Calculations on ordered PtSe1.2Te0.8 (space group P3m1) (+1.5% uniaxial strain along [11-20]) with HSEsol yield a computed VBM–CBM gap of 0.00 eV.
With HSE06, we obtain for GaAlIn2Sb4 (space group Cm) a computed VBM–CBM gap of 0.66 eV.
Calculations on SiSn (space group Imm2) (at 2 GPa) with LC-ωPBE yield a computed VBM–CBM gap of 4.33 eV.
Calculations on Al2NiS4 (space group C2/m) with PBEsol+U+SOC yield a computed VBM–CBM gap of 1.49 eV.
Calculations on CuLa2AsS5 (space group Ima2) (on the lattice of La2CuSbS5) with rev-vdW-DF2 yield a computed VBM–CBM gap of 1.49 eV.
Calculations on ordered AlP0.75Sb0.25 (space group Amm2) (+2% uniaxial strain along [100], other dimensions held) with HSE06 yield a computed VBM–CBM gap of 1.22 eV.
With r²SCAN, we obtain for Sn3Ni2Cu4Sb3 (space group R32) (+3% biaxial strain in the (11-20) plane, other dimensions held) a computed VBM–CBM gap of 0.00 eV.
Calculations on t-lanthanum orthovanadate with HSE06 yield a computed VBM–CBM gap of 4.55 eV. In experiments on LaVO4 (monoclinic monazite, P21/c), the band gap is 3.4 eV (powder, 300 K, diffuse reflectance).
With HSE06, we obtain for GaMoHf (space group Imma) a computed VBM–CBM gap of 0.00 eV.
Calculations on distrontium silicate (space group P21/m) (at 4 GPa) with r²SCAN yield a computed VBM–CBM gap of 5.65 eV.
With HSE06, we obtain for PtK2O2 (space group Cmc21) a computed VBM–CBM gap of 3.51 eV.
With B3LYP, we obtain for AuNO2F6 (space group P2/m) a computed VBM–CBM gap of 4.32 eV.
With HSE06, we obtain for MgCs2H4 (space group I4/mmm) (+0.8% uniaxial strain along [100]) a computed VBM–CBM gap of 3.94 eV.
With PBEsol, we obtain for Nb3V (space group P4/mmm) a computed VBM–CBM gap of 0.00 eV.
With SOGGA, we obtain for WMo3Te8 (space group Imm2) (+3% biaxial strain in the (010) plane) a computed VBM–CBM gap of 0.42 eV.
Calculations on CuIn2PSe2 (space group I-4m2) (at 8 GPa) with r²SCAN yield a computed VBM–CBM gap of 0.47 eV.
With WC, we obtain for Al2Se2Te (space group I41md) a computed VBM–CBM gap of 2.42 eV.
Calculations on Pb2Ge3C (space group Cm) (at 6 GPa) with r²SCAN+rVV10+SOC yield a computed VBM–CBM gap of 0.00 eV.
Calculations on CdSrO2 (space group P4/mmm) (on the lattice of SrCuO2) with r²SCAN yield a computed VBM–CBM gap of 0.00 eV.
With r²SCAN, we obtain for AuMgSrGe2 (space group I-4m2) a computed VBM–CBM gap of 0.00 eV.
With BEEF-vdW, we obtain for ZrNb3C2N2 (space group P3m1) a computed VBM–CBM gap of 0.00 eV.
With HSE06, we obtain for Ga6Sr4O12Te (space group I-43m) (on the lattice of Sr4Al6O12Te) a computed VBM–CBM gap of 3.50 eV.
With PBEsol, we obtain for Hf3NbN3 (space group R3m) a computed VBM–CBM gap of 0.00 eV.
With HSE06, we obtain for delafossite CuLaO2 (space group R-3m) a computed VBM–CBM gap of 3.88 eV.